DFT results

MgScGaSe4 (P222)
functional: LAK
E_f: -1.2 eV per atom

Ag2NiCo5 (Cm, monoclinic), point defect Au_Ag (next to 2 Ag and 11 Co), sublattice concentration 1/6
functional: PBEsol
energy of substitution: -0.4 eV

KLiZnTe2 (C2/m), (100) surface, 12.0 Å film
functional: HSE06
theoretical band gap E_g: 2.4 eV

Mo2Nb (P-3m1, trigonal), (10-10) face, d_slab = 15.5 Å
functional: PBEsol
work function φ: 4.0 eV

Al2CuSe4 (P-42m, tetragonal), point defect P_Se, sublattice concentration 1/16
functional: r²SCAN+SOC
remark: doubtful: it includes the strain energy of another functional's geometry
energy of substitution: 1.4 eV

Ru2EuAs2 (I4/mmm, tetragonal)
functional: r²SCAN
net magnetic moment μ: 1.4 μB/atom
measured: saturation moment per atom = 1.352 μB (polycrystal, 2 K, SQUID magnetometry in 10 kOe)

HfTiNi2 (P21/m), (010) surface, 5.9 Å film
functional: r²SCAN+rVV10
work function φ: 4.1 eV

Sb4SeTe5, sheet
functional: PBEsol
electron affinity (EA): 4.4 eV